Relaxed structures from a DFT study of Ag on Al's site in Al2O3 (R-3c)

They can include metastable forms and reference structures, such as a clean host or a free molecule. Learned potentials proposed many of the starting structures, and made any amorphous part.

The host's own cell (Al2O3), relaxed in HSE06 with the lattice held:
{"group": "R-3c", "cell": {"a": 4.759, "c": 12.996}, "sites": [["Al", "12c", 0, 0, 0.1481], ["O", "18e", 0, 0.3062, 0.25]]}

The host's own cell (Al2O3), relaxed in DD-RSH-CAM with the lattice held:
{"group": "R-3c", "cell": {"a": 4.759, "c": 12.996}, "sites": [["Al", "12c", 0, 0, 0.1482], ["O", "18e", 0, 0.3057, 0.25]]}
